{"compound": "WTlRbS4", "space_group": "P21/m", "method": "r²SCAN+rVV10", "electron effective mass along the b axis [m0]": 0.69, "electron effective mass m_e* at 12° from a [m0]": 1.2, "electron mass 12° off the ab-plane normal [m0]": 7.0}
{"compound": "WSe2", "space_group": "P-6m2", "method": "r²SCAN+rVV10", "computed direct band gap [eV]": 1.68, "computed band gap including spin-orbit coupling [eV]": 1.16, "lab value": "WSe2 (2H, P63/mmc): smallest direct gap 1.78 eV (single crystal, 117 K, A exciton series limit, n = 2 to 5, thickness above 200 nm, exciton absorption series); WSe2 (P-6m2): optical gap 1.74 eV (film, 1 layer, 0 K, photoluminescence of the neutral exciton)"}